r2SCAN run on olivine-type Cd2GeO4 (space group Pnma) finished: formation energy relative to the convex hull = 0.0 meV atom⁻¹, crystal binding energy relative to isolated atoms = 4.05 eV atom⁻¹, calculated density = 6.24 g/cm³ [experiment: density = 6.4 g/cm³ (olivine, direct density measurement)]
r2SCAN run on Fe3Ni12Ga (space group P4/mmm) finished: average volume of iron atoms by Bader partitioning = 10.1 Å^3, average volume of nickel atoms by Bader partitioning = 11.1 Å^3, average volume of gallium atoms by Bader partitioning = 11.0 Å^3
r2SCAN run on Ca3Pb (space group Pm-3m) finished: ε_2 at 0.5 eV excluding the intraband (Drude) term = 11, ε_2 at 0.75 eV excluding the intraband (Drude) term = 10, ε_2 at 1 eV excluding the intraband (Drude) term = 13, ε_2 at 1.25 eV excluding the intraband (Drude) term = 13, ε_2 at 1.5 eV excluding the intraband (Drude) term = 18, ε_2 at 2 eV excluding the intraband (Drude) term = 27
r2SCAN run on NbMnGaC (space group P-3m1) finished: DOS(E_F) = 0.40 per eV per atom
r2SCAN run on La2IrAgZn4 (space group Amm2) finished: ε_2 at 0.5 eV excluding the intraband (Drude) term = 86, ε_2 at 0.75 eV excluding the intraband (Drude) term = 44, ε_2 at 1 eV excluding the intraband (Drude) term = 36, ε_2 at 1.25 eV excluding the intraband (Drude) term = 32, ε_2 at 1.5 eV excluding the intraband (Drude) term = 25, ε_2 at 2 eV excluding the intraband (Drude) term = 19
r2SCAN run on LaAuIn3 (space group I4mm) finished: real part of the dielectric function at 633 nm = -3.4, imaginary relative permittivity (2nk) at 633 nm = 26
r²SCAN+rVV10 run on Sn2Se3 (space group P-3m1) finished: R(450 nm) = 38 %, R(550 nm) = 38 %, R(633 nm) = 31 %, R(650 nm) = 30 %
r²SCAN+rVV10 run on ZnHPO4·H2O (space group P-1) finished: O 2p orbital occupancy per atom = 5.1, occupied O 2p band centre relative to the VBM = -3.39 eV
r2SCAN run on Zr2TlC (space group P63/mmc) finished: V_zz(Zr) = 4.62 ×10²¹ V/m², quadrupole asymmetry parameter for zirconium = 0.00, size of the Zr NMR quadrupolar coupling C_Q = 19.7 MHz, highest-frequency Zr NQR line = 5.90 MHz, V_zz(Tl) = -65.9 ×10²¹ V/m², quadrupole asymmetry parameter for thallium = 0.00
r²SCAN+rVV10 run on Tl4PbI6 (space group Pbam) finished: computed min. direct gap = 2.56 eV, computed E_g (with SOC) = 1.95 eV [experiment: optical gap = 2.35 eV (at room temperature, from the optical absorption edge, on a crystal)]
r²SCAN+U run on MnGaTaO6 (space group P42nm) finished: size of the Ga NMR quadrupolar coupling C_Q = 6.47 MHz, highest-frequency Ga NQR line = 3.29 MHz, V_zz(Ta) = -13.3 ×10²¹ V/m², quadrupole asymmetry parameter for tantalum = 0.83, size of the Ta NMR quadrupolar coupling C_Q = 1017 MHz, highest-frequency Ta NQR line = 202 MHz
r²SCAN+rVV10 run on Rb2KAg3Bi2 (space group R-3m) finished: size of the Bi NMR quadrupolar coupling C_Q = 214 MHz, highest-frequency Bi NQR line = 35.7 MHz
r2SCAN run on Hf6TiIn (space group P4/mmm) finished: Hf 5d PDOS at E_F (states/eV/Hf atom) = 1.09, Ti 3d PDOS at E_F (states/eV/Ti atom) = 1.49, In 5s PDOS at E_F (states/eV/In atom) = 0.028, In 5p PDOS at E_F (states/eV/In atom) = 0.43
r2SCAN run on PtCrO4 (space group I41md) finished: V/N = 10.2 Å^3/atom
r2SCAN run on BaCeV2O8 (space group P-3m1) finished: average volume of barium atoms by Bader partitioning = 25.2 Å^3, average volume of cerium atoms by Bader partitioning = 16.5 Å^3, average volume of vanadium atoms by Bader partitioning = 7.7 Å^3, average volume of oxygen atoms by Bader partitioning = 18.3 Å^3
r2SCAN run on La2Zn6Ga3 (space group P-62m) finished: V_zz(La) = -2.38 ×10²¹ V/m², quadrupole asymmetry parameter for lanthanum = 0.00, size of the La NMR quadrupolar coupling C_Q = 11.9 MHz, highest-frequency La NQR line = 2.54 MHz, V_zz(Ga) = -2.15 ×10²¹ V/m², quadrupole asymmetry parameter for gallium = 0.64